DFT results

Formula & Symmetry & Case & Theory & Remark & Result & measured \\
\hline
orthorhombic NbAu & No. 67 & - & PET-MAD-S 1.6 (machine-learned potential) & - & compression modulus 138 GPa & - \\
tetragonal ZnTe & No. 136 & - & HSE06 & - & calculated VBM–CBM gap 2.2 eV & ZnTe (zincblende, F-43m): band gap 2.28 eV (300 K) \\
rhombohedral YCd & No. 166 & - & PBEsol & - & compression modulus 64 GPa & - \\
Hf3WN4 & Cmmm & - & r²SCAN+rVV10 & - & calculated VBM–CBM gap 0.0 eV & - \\
dolomite-type BaB$_2$SnO$_6$ & - & - & HSE06 & - & calculated VBM–CBM gap 5.7 eV & - \\
rhombohedral AuSn$_2$ & No. 166 & [11$\bar{2}$0], [0001] shear strain component = +1.5% & PET-OMat-S (machine-learned potential) & doubtful: this method may have relaxed the cell to another structure than the given one & lowest Γ-point phonon frequency excluding acoustic modes (imaginary reported as negative) 89.54 cm⁻¹ & - \\
hexagonal TiHfS$_4$ & No. 187 & - & r²SCAN+D3(BJ) & - & average volume per atom 21 A^3/atom & - \\
rhombohedral As$_2$Se$_3$ & No. 166 & (0001) in-plane biaxial strain of +3.6% & HSE06+D3 & - & calculated VBM–CBM gap 0.5 eV & unstrained As2Se3 (amorphous): optical gap 1.75 eV (approximate) \\
MnCr2S4 & P-1 & - & HSE06 & doubtful & average volume per atom 18 A^3/atom & MnCr2S4 (Fd-3m): volume 18.45 Å³/atom (diffraction) \\
tetragonal Ti$_2$Co & No. 139 & - & N12 & - & lowest Γ-point phonon frequency excluding acoustic modes (imaginary reported as negative) 168.6 cm⁻¹ & - \\
orthorhombic Tl$_4$As$_3$Bi & No. 38 & - & AM05 & - & DOS near E$_F$ (about ±0.2 eV) 0.176 states/eV per atom & - \\
trigonal ScAl$_3$N$_4$ & No. 156 & (0001) in-plane biaxial strain of -3%, no out-of-plane cell relaxation & PBEsol & - & total energy per atom referenced to zero strain 30.03 meV per atom; avg. in-plane stress (+ = tension) -14.94 GPa & - \\
trigonal Pb$_5$CdS$_5$Se & No. 156 & uniaxial strain ε = +2% along [0001] & HISS+SOC & - & calculated E$_g$ (direct) 0.814 eV & - \\
RbMgInCl6 & P312 & - & PBEsol & - & E$_f$ -1.7 eV/atom & - \\
orthorhombic RhAsTe & No. 31 & - & PET-OMAD-S (machine-learned potential) & - & average volume per atom 20 A^3/atom & - \\
rhombohedral PtCo$_3$Si$_4$ & No. 146 & - & HSE06 & - & DOS near E$_F$ (about ±0.2 eV) 0.305 states/eV per atom & - \\